CsCl-type CoSi (Pm-3m) by SevenNet-l3i5 (machine-learned potential) => atomic volume 11 Å³/atom
CdO8W2Zn (P2), ε_biax = +3% in the (100) plane by PBE => calculated energy band gap 2.8 eV
SSeW (P-3m1), ε_biax = -1.2% in the (0001) plane by GFN1-xTB (tight binding) => atomic volume 18 Å³/atom
CoNiSi4 (P4/mmm) by GFN1-xTB (tight binding) => atomic volume 14 Å³/atom
MoSe12W3 (P4), at p = 2 GPa by PBE+D3(BJ) => lattice constant a 6.226 angstrom, c lattice constant 10.51 angstrom, theoretical density 6.504 g/cm^3, mean nearest-neighbour distance 2.353 angstrom, shortest bond length from W to its first coordination sphere 2.253 angstrom, maximum first-shell bond length around tungsten 2.456 angstrom
delta-NTa by vdW-DF => electronic density of states near the Fermi level (within about 0.2 eV) 0.402 states/eV per atom, Fermi-surface average of vF 10.01 10⁵ m/s
AsNb (P-6m2) by PBE (remark: without LO-TO splitting) => highest optical phonon frequency at Γ 258 cm-1; vs experiment: AsNb (I41md): highest zone-centre phonon = 268 cm⁻¹ (at room temperature, by Raman spectroscopy, on a single crystal)
Co4FeNi3 (P3m1), +1.8% shear deformation between [11-20] and [1-100] by TPSS => net magnetic moment μ 1.4 μ_B/atom
Ag4Se3 (R-3m) by PBEsol => formation energy per atom 0.0 eV atom⁻¹
PbCdTe2 (P-6m2) by r2SCAN+rVV10 => theoretical density 5.768 g/cm^3, mean nearest-neighbour distance 2.890 angstrom, lattice constant a 4.534 angstrom, c lattice constant 18.59 angstrom, average Te-site bond length (first coordination sphere) 2.914 angstrom
La2BiAlO6 (P4/mmm) by PBEsol => formation energy per atom -2.4 eV atom⁻¹
Ge3Si3C (Cm) by PBEsol => calculated energy band gap 0.0 eV